PBEsol run on GeCu₂O₄ in C2/c, monoclinic, -1% biaxial strain in the (110) plane (remark: doubtful: it relaxed to a cell whose proportions differ from the given one's by over 8%) finished: theoretical electronic band gap = 0.00 eV
DD-RSH-CAM run on C5H6N2O4 in P-1, +1% biaxial strain in the (010) plane finished: theoretical electronic band gap = 7.61 eV
PBE0 run on Zn₃MgS₄ in Cmmm, orthorhombic finished: theoretical electronic band gap = 1.51 eV [experiment: Zn0.75Mg0.25S (alloy, P63mc): band gap = 3.95 eV (film, 300 K, optical transmission)]
TASK run on K₂AlGaS₄ in C2, monoclinic, on the lattice of Rb2AlGaS4 finished: theoretical electronic band gap = 4.73 eV
LDA run on Ga₇P₂N₄Sb in R3m, rhombohedral finished: theoretical electronic band gap = 0.00 eV
HSE06 run on Sc₂Fe₂Ge₃ in Cmcm, orthorhombic finished: theoretical electronic band gap = 0.00 eV
DD-RSH-CAM run on BaSCl in C2/m, monoclinic finished: theoretical electronic band gap = 4.29 eV
BEEF-vdW run on In2Ga2BAs5 in C2 finished: theoretical electronic band gap = 0.00 eV